DFT results

Zr3Pt2Ni (P2_1/m); DFT-r2SCAN; formation energy per atom -0.95 eV atom⁻¹
LuScSe2 (P-3m1), 4 + 4 superlattice; PET-MAD-S 1.6 (machine-learned potential); formation energy per atom -1.82 eV atom⁻¹
NbVMoAl (Ama2); SevenNet-0 (machine-learned potential); formation energy per atom -0.22 eV atom⁻¹
Sr2Ag2Bi2Se3S3 (P-1), 2 + 2 superlattice; SevenNet-0+D3(BJ) (machine-learned potential); formation energy per atom -0.93 eV atom⁻¹
TaNbPd (P4/nbm), 2 + 2 superlattice; DFT-r2SCAN; formation energy per atom -0.09 eV atom⁻¹
ZrNbVMn (Pmma), 2 + 2 superlattice; DFT-r2SCAN; formation energy per atom 0.12 eV atom⁻¹
Yb2PdPtSb2 (P-4m2), 1 + 1 superlattice; DFT-PBEsol; formation energy per atom -0.94 eV atom⁻¹
Rh8CuNi (P4/mmm), 1 + 1 superlattice; TM (remark: doubtful: it includes the strain energy of another functional's geometry); formation energy per atom 0.04 eV atom⁻¹
TiNb (Pmmn); DFT-r2SCAN; formation energy per atom 0.05 eV atom⁻¹
orthorhombic PtSi (Pnma); LAK (remark: doubtful: it includes the strain energy of another functional's geometry); formation energy per atom -0.59 eV atom⁻¹; vs measured: formation enthalpy = -120 kJ/mol, or -0.62 eV/atom (298.15 K)
Ta2Zr2In2AlGa (P4mm), 3 + 3 superlattice; DFT-PBEsol; formation energy per atom -0.23 eV atom⁻¹
ZrPd2Zn (P6_3/mmc); DFT (LDA) (remark: doubtful: it includes the strain energy of another functional's geometry); formation energy per atom -0.69 eV atom⁻¹
CoNiInBi (Pmn2_1); DFT-r2SCAN; formation energy per atom 0.15 eV atom⁻¹
CuAuNiSn2 (P3m1); PET-OMat-S (machine-learned potential); formation energy per atom -0.10 eV atom⁻¹
SrNiRuSi2 (I-4m2); TM (remark: doubtful: it includes the strain energy of another functional's geometry); formation energy per atom -0.62 eV atom⁻¹
Ti2TaMoCu2 (P4mm), 1 + 1 superlattice; DFT-r2SCAN; formation energy per atom -0.15 eV atom⁻¹
NbCo4Cu (F-43m); WC; formation energy per atom -0.08 eV atom⁻¹
Nb2NiRu (Pmma), 4 + 4 superlattice; DFT-r2SCAN; formation energy per atom -0.16 eV atom⁻¹
VPdIr4 (C2/m); DFT-HSE06; formation energy per atom -0.16 eV atom⁻¹
TiNbAl2 (P4/mmm), 2 + 2 superlattice; DFT-PBEsol; formation energy per atom -0.36 eV atom⁻¹
Ir3Si2 (P-3m1); r2SCAN-L (remark: doubtful: it includes the strain energy of another functional's geometry); formation energy per atom -0.56 eV atom⁻¹
NbMoN2 (P6_3/mmc); DFT-r2SCAN; formation energy per atom -0.93 eV atom⁻¹
Sr2Fe2As2N (C2/m); DFT (LDA); formation energy per atom -0.91 eV atom⁻¹
SrMg2AsP (Cmmm), 1 + 1 superlattice; DFT-HSE06; formation energy per atom -0.96 eV atom⁻¹